DFT results

PBEsol run on WSe2, sheet (remark: without LO-TO splitting) finished: highest zone-center phonon = 309 cm-1
MACE-MPA-0 (machine-learned potential) run on Ca3HfCAs2 in P-6m2 finished: volume = 25.1 Å³/atom
PBEsol run on AlIn4PAs4 in Cm, #8, (010) plane strained biaxially by -3%, remaining dimensions unchanged finished: computed band gap = 0.44 eV
PBE run on Ca2PbSnO6 in Pmm2, on the lattice of Ca2TiSnO6 finished: electron effective mass = 0.23 m_e
PET-OMAD-S (machine-learned potential) run on arsenopyrite FeAsS, biaxial ε∥ = -2.25%, (001) plane finished: energy relative to the unstrained cell = 17.55 meV/atom, mean in-plane stress, positive in tension = -9.413 GPa
SevenNet-l3i5 (machine-learned potential) run on Ga6P2As3Sb in Cm, #8 finished: volume = 23.6 Å³/atom
PBE run on wurtzite InP in P63mc, +1% biaxial strain in the (0001) plane finished: computed band gap = 0.72 eV [observed: InP (P63mc): band gap = 1.42 eV (nanostructure, 300 K, photoluminescence)]
r2SCAN run on TaNa3O8 in I-42m, #121 finished: volume = 12.2 Å³/atom
PET-OMat-S (machine-learned potential) run on La3In4Cl in I4/mcm, -4.5% biaxial strain in the (100) plane finished: energy relative to the unstrained cell = 44.60 meV/atom, mean in-plane stress, positive in tension = -5.948 GPa
LDA run on FeSi-type CoSi finished: volume = 10.3 Å³/atom
PBE+D3(BJ) run on SiSe2 in Ibam, #72, at the lattice parameters of SiS2 (remark: without LO-TO splitting) finished: highest zone-center phonon = 513 cm-1 [observed: unstrained SiSe2 (bulk chain structure of edge-sharing tetrahedra, Ibam): highest zone-centre phonon = 515 cm⁻¹ (Raman)]
GW (G0W0 from PBE) run on GaAl2P3 in P3m1 finished: computed smallest direct gap = 2.774 eV